DFT results

Compound  Space group  Method  V/N [Å3/atom]  lab value
LaAlH6  R-3m  DFT-HSE06  9.6  -
zinc blende ZnSe  -  r²SCAN+rVV10  22.4  volume = 22.55 Å³/atom (diffraction)